Calculated properties

r2SCAN+rVV10 run on B2O3 (R-3c), +3% biaxial strain in the (0001) plane finished: volume = 10.3 Å³/atom; vs lab value: unstrained B2O3 (P3121): volume = 9.05 Å³/atom (diffraction)
DFT-PBEsol run on Al6GaP7 (Cm, No. 8) finished: volume = 20.4 Å³/atom
DFT-PBE run on BaSrMn2O6 (P4/mmm) (remark: not the ground state) finished: volume = 12.1 Å³/atom
DFT-PBEsol run on Si2CGe (Pm), +0.8% uniaxial strain along [001] finished: volume = 15.4 Å³/atom
DFT-PBEsol run on SnInAu4 (R3, No. 146) finished: volume = 19.4 Å³/atom
DFT (LDA) run on ilmenite-type SnMgO3 finished: volume = 11.0 Å³/atom
DFT-PBEsol run on InGaO3 (Cm) finished: volume = 14.9 Å³/atom; vs lab value: InGaO3 (P63/mmc): volume = 11.42 Å³/atom (diffraction)
r2SCAN+rVV10 run on Ge2InSbTe5 (R3m, No. 160) finished: volume = 30.0 Å³/atom